Simulation summary

trigonal WMoSe4 (space group P-3m1); rev-vdW-DF2; calculated energy gap 0.83 eV; vs experiment: Mo0.5W0.5Se2 (monolayer, P63/mmc): optical gap = 1.65 eV (monolayer, 12 K, photoluminescence)
tetragonal EuSrTi2O6 (space group P4/mmm); PBEsol; mean atomic volume 11.7 Å^3/atom
MnTe (space group P63/mmc); SevenNet-0 (machine-learned potential) (remark: doubtful: it relaxed to a cell whose proportions differ from the given one's by over 8%); mean atomic volume 22.9 Å^3/atom; vs experiment: MnTe (Fm-3m): volume = 26.73 Å³/atom (diffraction)
orthorhombic LaLuAl2O6 (space group Pmma), Pmma ordering, 67% unlike pairs; PBE; density ρ 7.261 g/cc; average nearest-neighbour interatomic distance 1.986 angstrom; cell length a 7.513 angstrom; unit-cell edge length b 5.309 angstrom; c 5.319 angstrom